{"formula": "Mg2ZnTe3", "sg": "Cc", "xc": "r2SCANh", "ΔEf [eV atom⁻¹]": -0.93}
{"formula": "D022 NbPd3", "sg": "I4/mmm", "xc": "DFT (PBEsol)", "ΔEf [eV atom⁻¹]": -0.47}
{"formula": "α-AlF3", "sg": "R-3c", "case": "no spin", "xc": "r2SCAN meta-GGA", "ΔEf [eV atom⁻¹]": -3.87, "lab value": "AlF3 (hexagonal, R-3c): formation enthalpy = -1510.4 kJ/mol, or -3.9136 eV/atom (298 K)"}
{"formula": "NiOsSb4", "sg": "P2_1/c, #14", "xc": "r2SCAN meta-GGA", "ΔEf [eV atom⁻¹]": -0.08}
{"formula": "CLaMo2Si2", "sg": "P4/mmm, #123", "xc": "r2SCAN meta-GGA", "ΔEf [eV atom⁻¹]": -0.51}
{"formula": "C2CoEr", "sg": "Amm2, #38", "xc": "r2SCAN meta-GGA", "ΔEf [eV atom⁻¹]": -0.42}
{"formula": "AlMg31P32Ru32", "sg": "Cm, #8", "xc": "r2SCAN meta-GGA", "ΔEf [eV atom⁻¹]": -0.69}
{"formula": "LiMg", "sg": "Imma, #74", "xc": "r2SCAN+rVV10", "ΔEf [eV atom⁻¹]": -0.05}
{"formula": "Tm3CdN", "sg": "Pm-3m", "xc": "r2SCAN meta-GGA", "ΔEf [eV atom⁻¹]": -1.05}
{"formula": "LuNiSi2", "sg": "Cmcm", "xc": "r2SCAN meta-GGA", "ΔEf [eV atom⁻¹]": -0.81}
{"formula": "In6Mg2Sn", "sg": "C2/m, #12", "xc": "r2SCAN+rVV10", "ΔEf [eV atom⁻¹]": -0.04}
{"formula": "HfSnTe4", "sg": "Cmc2_1, #36", "xc": "vdW-DF3-opt2", "ΔEf [eV atom⁻¹]": -0.47}
{"formula": "LaMg5Pd2", "sg": "Immm, #71", "xc": "MS2", "ΔEf [eV atom⁻¹]": -0.41}
{"formula": "AsNaO5Sn", "sg": "C2/c, #15", "xc": "r2SCAN+rVV10", "ΔEf [eV atom⁻¹]": -1.80}
{"formula": "Ru36O", "sg": "P3m1", "case": "no spin", "xc": "r2SCAN meta-GGA", "ΔEf [eV atom⁻¹]": 0.03}
{"formula": "PdTe", "sg": "P42/m", "xc": "r2SCAN+rVV10", "ΔEf [eV atom⁻¹]": -0.30, "lab value": "PdTe (P63/mmc): formation enthalpy = -39 kJ/mol (298 K)"}
{"formula": "FeLiP", "sg": "P4/nmm, #129", "xc": "r2SCAN meta-GGA", "ΔEf [eV atom⁻¹]": -0.60}
{"formula": "M'-type O4TaY", "xc": "r2SCAN+rVV10", "ΔEf [eV atom⁻¹]": -3.62, "lab value": "formation enthalpy = -3.571 eV/atom (M' monoclinic, powder, 298 K, oxide melt solution calorimetry with literature oxide enthalpies)"}
{"formula": "Mg2SSe2Zn", "sg": "Cmc2_1, #36", "xc": "r2SCAN+rVV10", "ΔEf [eV atom⁻¹]": -1.29}
{"formula": "Ba3InNa", "sg": "Cmcm, #63", "xc": "r2SCAN+rVV10", "ΔEf [eV atom⁻¹]": -0.24}
{"formula": "AsNSc3", "sg": "Cmcm, #63", "xc": "r2SCAN meta-GGA", "ΔEf [eV atom⁻¹]": -1.50}
{"formula": "Te3Y5", "sg": "Pnma, #62", "xc": "r2SCAN meta-GGA", "ΔEf [eV atom⁻¹]": -1.10}
{"formula": "4H-S2Sn", "sg": "P6_3mc, #186", "xc": "r2SCAN+rVV10", "ΔEf [eV atom⁻¹]": -0.52, "lab value": "S2Sn (P-3m1): formation enthalpy = -167 kJ/mol (298 K)"}
{"formula": "Li3W2N5", "sg": "I41", "xc": "r2SCAN meta-GGA", "ΔEf [eV atom⁻¹]": -0.65}
{"formula": "PdZnZr", "sg": "P6_3/mmc, #194", "xc": "r2SCAN meta-GGA", "ΔEf [eV atom⁻¹]": -0.60}
{"formula": "AlFeO5P", "sg": "P2_1/c, #14", "xc": "r2SCAN+U", "ΔEf [eV atom⁻¹]": -2.62}
{"formula": "Ag8As7CuSe16", "sg": "P-1, #2", "xc": "r2SCANh", "ΔEf [eV atom⁻¹]": -0.09}
{"formula": "Er2TeSe2", "sg": "Immm", "xc": "r2SCAN+rVV10", "ΔEf [eV atom⁻¹]": -1.98}
{"formula": "IrOs2", "sg": "Cmcm, #63", "xc": "r2SCAN meta-GGA", "ΔEf [eV atom⁻¹]": -0.01}
{"formula": "Ra16Ga16O39(O2)", "sg": "P1", "case": "no spin", "xc": "r2SCAN meta-GGA", "ΔEf [eV atom⁻¹]": -2.40}
{"formula": "RhW7S16", "sg": "P1", "xc": "HSE06+D3", "ΔEf [eV atom⁻¹]": -0.75}
{"formula": "GaCrTeO6", "sg": "P42nm", "xc": "r2SCAN+rVV10", "ΔEf [eV atom⁻¹]": -1.86}